When InAgMgTe₃ [Cm, #8] (on the lattice of MgAgGaTe3) is calculated with HSE03, the calculated smallest valence-to-conduction band gap at the same k-point is 1.208 eV.
When AlCuZr₂ [I4/mmm, #139] is calculated with DFT (PBEsol), the ρ × λ (directional average) is 11.28 10⁻¹⁶ Ω m², the ab-plane ρ × λ is 9.622 10⁻¹⁶ Ω m², the c-axis resistivity–mean free path product is 17.21 10⁻¹⁶ Ω m², the VRH Poisson's ratio is 0.346, the polycrystalline longitudinal sound velocity is 5.113 km s⁻¹ and the aggregate shear-wave velocity VS is 2.479 km s⁻¹.
When ZrTaV2Ge2 [P4mm] is calculated with DFT (r2SCAN), the N(E) within ~0.2 eV of EF is 0.379 states/eV per atom, the Drude plasma energy ħω_p averaged over directions is 3.427 eV, the Drude ħω_p (ab-plane component) is 3.853 eV, the bare c-axis plasma frequency ωp,c is 2.353 eV, the ρ × λ (directional average) is 19.07 10⁻¹⁶ Ω m² and the ab-plane ρ × λ is 15.35 10⁻¹⁶ Ω m².
We ran optB88-vdW on ScNi4Ga [Cmmm] and found that its N(E) within ~0.2 eV of EF is 0.635 states/eV per atom.
We ran DFT (r2SCAN) on Au₃SbSeTe₃ [R3m, #160] and found that its N(E) within ~0.2 eV of EF is 0.483 states/eV per atom.
When pyrochlore V₂Lu₂O₇ (at 6 GPa) is calculated with DFT (r2SCAN), the N(E) within ~0.4 eV of EF is 0.221 states/eV per atom, the DOS spin polarization near EF is 99.97 % and the maximum local spin moment is 0.879 Bohr magnetons. In the lab, V2Lu2O7 (Fd-3m) at ambient pressure shows an ordered moment of 0.95 μB (powder, for V, 5 K, SQUID saturation moment per V).
We ran DFT (r2SCAN) on AgPdY₂ [P4/mmm, #123] (+1% biaxial strain in the (110) plane) (remark: doubtful) and found that its average vF is 5.169 10⁵ m/s.
We ran SevenNet-0 (machine-learned potential) on NbPb₂YO₆ [C2/m, #12] and found that its VRH shear modulus G is 45.53 GPa, its modulus of elasticity (Hill average) is 122.1 GPa, its VRH Poisson's ratio is 0.341, its polycrystalline longitudinal sound velocity is 4.948 km s⁻¹, its aggregate shear-wave velocity VS is 2.430 km s⁻¹ and its elastic-constant Debye temperature TD is 330.1 K.
We ran DFT (PBEsol) on Zr₃CuN₄ [I4/mmm, #139] and found that its incompressibility is 241 GPa.
When VRuPtPd [Pmmm] is calculated with TM, the N(E) within ~0.2 eV of EF is 0.964 states/eV per atom and the average vF is 2.997 10⁵ m/s.
We ran EAM (force field) on FeTi₃Co₄ [Im3̄m, #229] and found that its minimum optical phonon frequency ω_min at the Γ point (imaginary modes negative) is 32.78 cm⁻¹.
We ran SevenNet-l3i5 (machine-learned potential) on BaPd2Al [P63/mmc] and found that its enthalpy of formation is -0.7 eV per atom.